{"formula": "rammelsbergite (nickel diarsenide)", "sg": "Pnnm", "case": "(010) face, 11.5 Å thick", "xc": "LDA", "vacuum work function [eV]": 4.9}
{"formula": "hcp aluminum", "case": "(11-20) face, 8.5 Å thick", "xc": "PBE", "vacuum work function [eV]": 4.0, "measured": "Al (Fm-3m): work function 4.28 eV (clean metal electrode)"}
{"formula": "FeNiB2", "sg": "Amm2", "case": "(010) surface, 5.7 Å film", "xc": "RPBE", "remark": "doubtful", "vacuum work function [eV]": 4.3}
{"formula": "Nb2AsP", "sg": "Imm2", "case": "(010) surface, 8.5 Å film", "xc": "RPBE", "vacuum work function [eV]": 4.4}
{"formula": "FeNiCl4", "sg": "C2/m", "case": "isolated sheet, 2 monolayers", "xc": "LDA", "vacuum work function [eV]": 5.9}
{"formula": "IrPd2NiGe2", "sg": "P-4m2", "case": "(001) face, 12.7 Å thick", "xc": "PBEsol", "vacuum work function [eV]": 4.8}
{"formula": "Ti3MoN2", "sg": "Imm2", "case": "(010) face, 8.3 Å thick", "xc": "r2SCAN", "vacuum work function [eV]": 3.6}
{"formula": "dicalcium nitride", "sg": "R-3m", "case": "(10-11) face, 9.1 Å thick", "xc": "r²SCAN+D3(BJ)", "vacuum work function [eV]": 2.4, "measured": "Ca2N (R-3m): work function 3.5 eV (photoemission)"}
{"formula": "ullmannite (nickel antimony sulfide)", "case": "(001) face, 5.9 Å thick", "xc": "r2SCAN", "vacuum work function [eV]": 4.7}
{"formula": "niobium diarsenide", "sg": "C2/m", "case": "(100) face, 16.4 Å thick", "xc": "rSCAN", "vacuum work function [eV]": 4.9}
{"formula": "TlPb", "case": "film, in (11-20) orientation,, roughly 10 Å in thickness, corresponding to a {110} face of the cubic parent", "xc": "LDA", "vacuum work function [eV]": 4.0}
{"formula": "PdNiSi2", "sg": "P21", "case": "(001) surface, 9.3 Å film", "xc": "PBEsol", "vacuum work function [eV]": 4.6}